Task: estimate the vdW-DF3-opt1 result for B3As2Sb [P-4m2].
Answer: formation energy 0.16 eV/atom

Task: estimate the MACE-MPA-0 (machine-learned potential) result for BaLaZr2O6 [P4/mmm, no. 123].
Answer: elastic constant C44 50.42 GPa, Poisson's ratio (Hill average) 0.314, longitudinal speed of sound in a polycrystal 6.309 km/s, transverse speed of sound in a polycrystal 3.286 km/s and elastic Debye temperature 445.4 K

Q: What does r2SCAN give for InGa5B2Sb8 [R3m, no. 160] (under uniaxial strain of -1% in the [11-20] direction)?
A: The lattice constant a is 4.222 Å, the lattice constant c is 83.64 Å, the density is 5.668 g/cm³, the mean distance to the nearest neighbour is 2.522 Å, the shortest distance from Ga to its first shell of neighbours is 2.603 Å and the longest distance from Ga to its first shell of neighbours is 2.646 Å.

Task: estimate the r2SCAN+D4+SOC result for Be2Zn3Se4Te [Imm2, no. 44] (remark: doubtful: it includes the strain energy of another functional's geometry).
Answer: formation energy -0.76 eV/atom

Q: What does RPA@r2SCAN give for Ba2ZnSeO6 [Fm-3m] (remark: doubtful: it includes the strain energy of another functional's geometry)?
A: The formation energy is -2.00 eV/atom.

Task: estimate the SCAN result for molybdenum disulfide [P4_2/mnm, no. 136].
Answer: volume 18.4 Å³/atom
Experimentally, MoS2 (R3m) has a volume of 17.73 Å³/atom (diffraction).

Q: What does HSE06 give for SrSbAs [Cmcm, no. 63] (at the lattice parameters of SrBiAs) (remark: doubtful)?
A: The density of states within about 0.2 eV of the Fermi level is 0.344 states/eV per atom.

Q: What does r2SCAN+rVV10 give for BaPdBiO6 [P312, no. 149]?
A: The density of states within about 0.2 eV of the Fermi level is 0.962 states/eV per atom.

Q: What does PBEsol give for Li2YO6I [R-3] (at 16 GPa) (remark: without LO-TO splitting)?
A: The highest zone-center phonon is 808 cm-1.

Task: estimate the PBEsol result for Ca2TaO3 [C2/m, no. 12].
Answer: formation energy -2.39 eV/atom

Q: What does PBEsol give for K4Pt2S2TeSe [Cm, no. 8]?
A: The density is 5.140 g/cm³, the mean distance to the nearest neighbour is 2.748 Å, the lattice constant a is 8.196 Å, the lattice constant b is 9.738 Å, the lattice constant c is 7.441 Å and the β of the conventional cell is 117.2 °.

Q: What does r2SCAN give for Zr3Pt2PdZn3 [P-62m, no. 189]?
A: The density of states within about 0.2 eV of the Fermi level is 0.597 states/eV per atom.

Q: What does AM05 give for ZrSn6 [Fm-3m]?
A: The longitudinal speed of sound in a polycrystal is 3.457 km/s, the transverse speed of sound in a polycrystal is 1.477 km/s and the elastic Debye temperature is 167.6 K.

Task: estimate the r2SCAN result for BaSrTe2 [R-3m, no. 166].
Answer: volume 40.8 Å³/atom

Task: estimate the HSE06 result for SrAgIn [Imm2, no. 44] (ε_biax = -0.75% in the (001) plane).
Answer: volume 27.9 Å³/atom

Task: estimate the TM result for In3PAs2 [I4/mmm, no. 139].
Answer: density of states within about 0.2 eV of the Fermi level 0.528 states/eV per atom

Task: estimate the LDA result for Hf2TiSe6 [R-3, no. 148] (remark: doubtful: it includes the strain energy of another functional's geometry).
Answer: formation energy -1.24 eV/atom

Q: What does LDA give for PtTlF6 [C2/m, no. 12]?
A: The density of states within about 0.2 eV of the Fermi level is 0.231 states/eV per atom.

Task: estimate the HSE06 result for Sr3Al2As3P [C2, no. 5] (under uniaxial strain of -2.4% in the [100] direction).
Answer: longest distance from As to its first shell of neighbours 2.524 Å and mean transverse strain 0.701 %

Task: estimate the rVV10 result for krypton dichloride [P4_2/mnm, no. 136] (remark: without LO-TO splitting).
Answer: highest zone-center phonon 483 cm-1

Q: What does HSE06 give for TlGeP [P3m1, no. 156]?
A: The calculated band gap is 0.00 eV.

Q: What does r2SCAN give for NaAuF2 [R-3m, no. 166]?
A: The highest zone-centre vibration of the computed cell is 500.0 cm⁻¹.

Task: estimate the PBEsol+DMFT result for VFe3 [Pm-3m] (+1% uniaxial strain along [111], other dimensions held).
Answer: largest lasting moment of a d shell in the paramagnet 0.996 μB, largest instantaneous moment of a d shell 2.057 μB and mass enhancement of the quasiparticles 2.416

Q: What does GW (G0W0@PBEsol) give for MgCd2Se2Te [Cm, no. 8]?
A: The calculated band gap is 1.57 eV.